First-principles data

According to DFT (PBEsol), macedonite (O3PbTi) has a cell volume per atom of 12.6 Å^3/atom. As measured, it has a volume of 12.62 Å³/atom (298 K, diffraction).
At the r2SCAN+D3(BJ) level, In8SSe6Te (space group Cm) (under biaxial strain of +1.6% in the (100) plane) shows a cell volume per atom of 30.6 Å^3/atom.
At the DFT (PBE) level, L12 Pd3Fe (space group Pm-3m) shows a cell volume per atom of 14.7 Å^3/atom.
At the DFT (PBEsol) level, Ca2MnO8Ti2 (space group C2/m) shows a cell volume per atom of 11.8 Å^3/atom.